[PBEsol] cubic CuAl5O8 [F-43m]: K_0 = 205 GPa
[PBEsol] TaNbAl4 [F-43m]: K_0 = 152 GPa
[PET-OMat-S (machine-learned potential)] Ta2Fe3Ni [R-3m]: K_0 = 181 GPa
[PBEsol] monoclinic MgZn4Te2Se3 [Cm]: K_0 = 54 GPa
[PBEsol] tetragonal KTiF2Cl2 [P4/mmm]: K_0 = 51 GPa
[PBEsol] TaRhRu2 [I-4m2]: K_0 = 299 GPa
[PBEsol] Fe2Co2NiPt3 [Fmmm]: K_0 = 238 GPa
[HSE06+D3(BJ)] YBi3Se4F4 [P3m1]: K_0 = 42 GPa
[PBEsol] GaAl3PSb3 [R3m]: K_0 = 57 GPa
[PBEsol] cubic ZrNiCuZn [F-43m]: K_0 = 150 GPa
[MACE-MPA-0 (machine-learned potential)] orthorhombic ZrSbSe [Immm]: K_0 = 68 GPa
[PBEsol] tetragonal RuNiIr [I4mm]: K_0 = 305 GPa
[HSE06] trigonal BaMgAu2Al2 [P-3m1]: K_0 = 62 GPa
[PBEsol] rhombohedral LaFe2Al [R-3m]: K_0 = 88 GPa
[rVV10] monoclinic Tl2Pb2S3 [C2/m]: K_0 = 28 GPa
[LDA] cubic TiNbRu2 [Fm-3m]: K_0 = 259 GPa
[HSE06] cubic NbCo4Al [F-43m]: K_0 = 243 GPa
[rev-vdW-DF2] rhombohedral Sn3Si5 [R3m]: K_0 = 60 GPa
[PBEsol] orthorhombic magnesium titanium trioxide [Cmcm]: K_0 = 179 GPa; vs experiment: MgTiO3 (R-3): bulk modulus 161 GPa (single crystal, high-pressure single-crystal X-ray diffraction)
[N12] cubic KCaIrH6 [F-43m]: K_0 = 39 GPa
[PET-MAD-S 1.6+D3(BJ) (machine-learned potential)] Al2BP2As [P3m1]: K_0 = 95 GPa
[PBEsol] rhombohedral Ca3Al2Te6 [R3]: K_0 = 19 GPa
[PBEsol] tetragonal CuIn3N2S2 [P-4m2]: K_0 = 102 GPa
[PBEsol] trigonal Mg2SrO3 [P-3m1]: K_0 = 126 GPa
[PET-OMAD-S (machine-learned potential)] rhombohedral LiMgP [R-3m]: K_0 = 47 GPa
[PBEsol] rhombohedral Mg2Zn3S4Te [R3m]: K_0 = 61 GPa
[PET-OMAD-S (machine-learned potential)] orthorhombic AlGa3AsSb3 [Pmm2]: K_0 = 52 GPa
[r²SCAN] triclinic AlPSSe3 [P1]: K_0 = 24 GPa
[HSE06] orthorhombic CaAu2GeS4 [I222]: K_0 = 15 GPa
[LDA] KAlSi [P63/mmc]: K_0 = 37 GPa
[PET-OMat-S (machine-learned potential)] orthorhombic Ta5Mo3 [Pmm2]: K_0 = 211 GPa
[PBEsol] tetragonal FePtPdNi5 [P4/mmm]: K_0 = 228 GPa